## HfSn$_3$S$_7$Te (P3m1, trigonal), substitutional In on the Hf site, 1 of 4 replaced
r²SCAN+D3(BJ) results
cell length a: 3.703 Å
cell length c: 23.98 Å
mean dopant–neighbour distance over the 6 closest atoms: 2.622 Å
ΔV/V (per-atom volumes): -0.924 %

## TiVO$_4$ (Pmc2$_1$, orthorhombic)
r2SCAN results
cell length a: 3.701 Å
lattice constant b: 8.923 Å
cell length c: 5.800 Å

## Mo$_2$Sb$_3$ (C2/m, monoclinic), substitutional Sn on the Sb site (site 3 of 3), 1 of 18 replaced
r2SCAN results
cell length a: 14.52 Å
lattice constant b: 3.410 Å
cell length c: 10.45 Å
mean dopant–neighbour distance over the 5 closest atoms: 2.821 Å
ΔV/V (per-atom volumes): -0.071 %

## Zr$_4$VCN$_4$ (Cm, monoclinic)
r2SCAN results
cell length a: 5.556 Å
lattice constant b: 3.209 Å
cell length c: 13.06 Å

## Ti2Sn (P63/mmc), Si substituting for Ti (11-fold site), 1 in 24
r2SCAN results
cell length a: 4.723 Å
cell length c: 5.636 Å
mean dopant–neighbour distance over the 11 closest atoms: 2.883 Å
ΔV/V (per-atom volumes): 0.005 %

## Mg$_3$Ir$_2$CuIn$_3$ (P$\bar{6}$2m, hexagonal)
r2SCAN results
cell length a: 7.635 Å
cell length c: 3.151 Å
density ρ: 9.033 g/cm^3
mean distance to the closest neighbouring atom: 2.749 Å
minimum atomic pair distance r$_{min}$: 2.681 Å

## Ca$_2$MnNi$_3$As$_4$ (C222, orthorhombic)
r2SCAN results
cell length a: 5.850 Å
lattice constant b: 5.852 Å
cell length c: 9.847 Å

## Au$_4$InSn$_2$ (Pbam, orthorhombic), substitutional Zn on the In site, 1 of 4 replaced
r2SCAN results
cell length a: 7.612 Å
lattice constant b: 10.17 Å
cell length c: 4.049 Å
mean dopant–neighbour distance over the 6 closest atoms: 2.653 Å
ΔV/V (per-atom volumes): -1.785 %

## Nb2IrSi2 (C2/m), Bi substituting for Si (next to 1 Ir, 7 Nb and 1 Si), 1 in 12
r2SCAN results
cell length a: 10.18 Å
lattice constant b: 3.831 Å
cell length c: 9.264 Å
mean dopant–neighbour distance over the 9 closest atoms: 2.873 Å
ΔV/V (per-atom volumes): 2.882 %

## chalcopyrite copper indium telluride, substitutional Lu on the In site, 1 of 8 replaced
r2SCAN results
remark: doubtful: the k-mesh, or the interpolation on it, may be too coarse
cell length a: 6.275 Å
cell length c: 12.44 Å

## Li$_2$CoSnS$_4$ (Pc, monoclinic), substitutional Na on the Li site (site 2 of 2), 1 of 8 replaced
r2SCAN results
cell length a: 6.397 Å
lattice constant b: 6.727 Å
cell length c: 10.30 Å
mean dopant–neighbour distance over the 4 closest atoms: 2.673 Å
ΔV/V (per-atom volumes): 2.272 %

## La$_2$PdCu$_3$As$_4$ (P$\bar{4}$m2, tetragonal), substitutional Ba on the La site, 1 of 8 replaced
r2SCAN results
cell length a: 4.378 Å
cell length c: 9.849 Å
mean dopant–neighbour distance over the 18 closest atoms: 3.387 Å
ΔV/V (per-atom volumes): 0.945 %

## YNi4Zn8 (C2/m)
r2SCAN results
cell length a: 9.797 Å
lattice constant b: 8.471 Å
cell length c: 4.977 Å

## AlB2 (P-3m1), Re substituting for Al, 1 in 18
r2SCAN results
cell length a: 2.992 Å
cell length c: 3.259 Å
mean dopant–neighbour distance over the 12 closest atoms: 2.395 Å
ΔV/V (per-atom volumes): -0.249 %

## In7GaAs8 (Cm), Cd substituting for In (site 4 of 5), 14.3% Cd
r2SCAN results
cell length a: 14.81 Å
lattice constant b: 8.510 Å
cell length c: 7.426 Å
mean dopant–neighbour distance over the 4 closest atoms: 2.619 Å
ΔV/V (per-atom volumes): -0.346 %

## rutile TiO2 (P42/mnm)
HSE06 results
cell length a: 4.581 Å
cell length c: 2.944 Å
expt.: a = 4.594, c = 2.959 Å (rutile)